Task: estimate the PBE result for rhombohedral ordered NiGe0.125Si0.875 [R3].
Answer: energy of formation -0.4 eV/atom

Task: estimate the r²SCAN+rVV10 result for rhombohedral YSnPBr [R3m] (remark: doubtful: it includes the strain energy of another functional's geometry).
Answer: energy of formation -1.1 eV/atom

Task: estimate the PBE result for trigonal Zr2TaC3 [P-3m1].
Answer: energy of formation -0.9 eV/atom

Q: What does PET-MAD-S 1.6 (machine-learned potential) give for rhombohedral GaBAsSb [R3m] (remark: doubtful: it relaxed to a cell whose proportions differ from the given one's by over 8%)?
A: The energy of formation is 0.2 eV/atom.

Task: estimate the PBEsol result for rhombohedral CrFe3Si4 [R3].
Answer: energy of formation -0.6 eV/atom

Task: estimate the PET-OMAD-S (machine-learned potential) result for Y6ScGaN8 [C2/m].
Answer: energy of formation -1.6 eV/atom

Task: estimate the LDA result for tetragonal ordered PbZr0.5Ti0.5O3 [P4/mmm] (remark: doubtful: it includes the strain energy of another functional's geometry).
Answer: energy of formation -2.7 eV/atom

Task: estimate the SevenNet-l3i5 (machine-learned potential) result for Li2LuInO4 [I-4m2].
Answer: energy of formation -2.4 eV/atom

Q: What does PBE+D3(BJ) give for rhombohedral Sc2H3Br3 [R32]?
A: The energy of formation is -1.1 eV/atom.

Q: What does revTPSS give for Cd5Zn3S4Se4 [Cm] (remark: doubtful: it includes the strain energy of another functional's geometry)?
A: The energy of formation is -0.6 eV/atom.

Q: What does SevenNet-0 (machine-learned potential) give for rhombohedral ordered Cd0.8Zn0.2O [R-3m]?
A: The energy of formation is -1.1 eV/atom.

Q: What does PBE give for orthorhombic AgAuSn8 [C222]?
A: The energy of formation is 0.0 eV/atom.

Task: estimate the MS2 result for rhombohedral ScY2Al2N5 [R3m].
Answer: energy of formation -1.4 eV/atom

Measurements on NbSi2 (P6422) find a formation enthalpy of -138.1 kJ/mol (hexagonal, 298 K).
Task: estimate the MACE-MPA-0 (machine-learned potential) result for hexagonal NbSi2.
Answer: energy of formation -0.6 eV/atom

Q: What does PBEsol give for rhombohedral ordered In0.2Ga0.8As0.8Sb0.2 [R3m]?
A: The energy of formation is -0.2 eV/atom.

Task: estimate the PBEsol result for orthorhombic Cr4O5 [Cmcm] (remark: doubtful: it includes the strain energy of another functional's geometry).
Answer: energy of formation -1.7 eV/atom

Task: estimate the PBEsol result for orthorhombic Co7Rh [Amm2].
Answer: energy of formation 0.0 eV/atom

Task: estimate the PBEsol result for orthorhombic La2Sc2InGa2N7 [Imm2].
Answer: energy of formation -0.8 eV/atom

Q: What does PBEsol give for trigonal HgZrNSb [P3m1] (remark: doubtful: it includes the strain energy of another functional's geometry)?
A: The energy of formation is 0.2 eV/atom.

Q: What does MACE-MPA-0+D3(BJ) (machine-learned potential) give for hexagonal Cs5SeCl3 [P-62m]?
A: The energy of formation is -1.6 eV/atom.

Task: estimate the r2SCAN result for rhombohedral RuCo2NiSi8 [R3m].
Answer: energy of formation -0.4 eV/atom

Task: estimate the r2SCAN result for Ga2PSb [P4/mmm].
Answer: energy of formation 0.1 eV/atom

Task: estimate the PBE result for TiGeC2 [P63mc].
Answer: energy of formation 0.2 eV/atom

Experiment gives Ni3TeO6 (R3) a formation enthalpy of -1265 kJ/mol, or -1.311 eV/atom (powder, 298 K, transpiration vapour pressure).
Task: estimate the PBE+U result for rhombohedral Ni3TeO6 [R3].
Answer: energy of formation -1.4 eV/atom